Calculated properties

Within r2SCAN meta-GGA, Mn6YbGe6 (Amm2, orthorhombic) is found to have a volume of 15.6 Å³/atom. CrCmOS2 (C2/m, monoclinic) was studied in r2SCAN meta-GGA, where its volume equals 16.5 Å³/atom. Within r2SCAN+rVV10, PbNa6I8 (Fm-3m, cubic) is found to have a volume of 34.9 Å³/atom. V4OF11 (C2, monoclinic) was studied in r2SCAN+U, where its volume equals 12.3 Å³/atom. Al4Cu2Ti3 (C2/m, monoclinic) was studied in r2SCAN meta-GGA, where its volume equals 15.0 Å³/atom. Within r2SCAN+U+rVV10, CrAgRbBr6 (P312, trigonal) is found to have a volume of 33.1 Å³/atom. Within r2SCAN meta-GGA, CuPdTi2 (I4/mmm, tetragonal) is found to have a volume of 14.8 Å³/atom. Within r2SCAN meta-GGA, Sr2ScAsO6 (Fm-3m) is found to have a volume of 11.9 Å³/atom. PuNaAs2O7 (P1, triclinic) was studied in r2SCAN meta-GGA, where its volume equals 15.5 Å³/atom. Ba2Cu (Pnma) was studied in r2SCAN+rVV10, where its volume equals 43.9 Å³/atom. Within r2SCAN+rVV10, AgPu2S4 (Fd-3m) is found to have a volume of 25.8 Å³/atom. BaPuAu2Sn2 (P-3m1) was studied in r2SCAN meta-GGA, where its volume equals 27.7 Å³/atom. C10H4Cl5NO2S (P-1, triclinic) was studied in r2SCAN+rVV10, where its volume equals 14.8 Å³/atom. When it is measured, the volume is 15.86 Å³/atom (294 K, diffraction). Within r2SCAN meta-GGA, Pd3RhCa4 (P4/mmm, tetragonal) is found to have a volume of 20.9 Å³/atom. Within r2SCAN+U, NiGdO3 (R-3c, rhombohedral) is found to have a volume of 10.7 Å³/atom. Within r2SCAN meta-GGA, InAu5 (C2/m, monoclinic) is found to have a volume of 18.1 Å³/atom.